Calculations on HgSb2SeSCl2 (space group Cm) (+2% biaxial strain in the (100) plane) with HSE06 hybrid DFT yield a volume per atom of 31.7 Å³ per atom.

Calculations on Nb7Cr (space group I4/mmm) with r2SCAN meta-GGA yield a volume per atom of 17.2 Å³ per atom.

Calculations on MoPO5 (space group C2/c) (pressurized to 4 GPa) with DFT (PBEsol) yield a volume per atom of 11.6 Å³ per atom. In experiments on MoPO5 (Cc) at ambient pressure, the volume is 12.23 Å³/atom (300 K, diffraction).

Calculations on BaAgPbGa2 (space group Imm2) with DFT (PBEsol) (remark: doubtful: it relaxed to a cell whose proportions differ from the given one's by over 8%) yield a volume per atom of 25.0 Å³ per atom.

Calculations on NdGa2Sb (space group P4/mmm) with DFT (PBEsol) yield a volume per atom of 21.6 Å³ per atom.

Calculations on CuAg3V4O12 (space group Immm) ((001) plane strained biaxially by -1.5%) with DFT (PBEsol) yield a volume per atom of 9.8 Å³ per atom.

Calculations on La6CuAuAl6Si4 (space group P-62m) ((0001) plane strained biaxially by +3%) with r2SCAN meta-GGA yield a volume per atom of 23.2 Å³ per atom.

Calculations on Ba4Pt (space group Pm-3m) ((001) plane strained biaxially by +1.5%) with HISS yield a volume per atom of 54.2 Å³ per atom.

Calculations on SbCl5 (space group P63/mmc) with rev-vdW-DF2 yield a volume per atom of 31.3 Å³ per atom. Experiment gives SbCl5 (P63/mmc) a volume of 32.43 Å³/atom (diffraction).

With r2SCAN meta-GGA, we obtain for H8N2ClF (space group F-43m) (at 7.5 GPa) a volume per atom of 6.6 Å³ per atom.

With SevenNet-l3i5 (machine-learned potential), we obtain for Hf3Ta2VN6 (space group P3m1) a volume per atom of 10.9 Å³ per atom.

Calculations on Ir5Ni (space group Cmmm) with SevenNet-0 (machine-learned potential) yield a volume per atom of 14.0 Å³ per atom.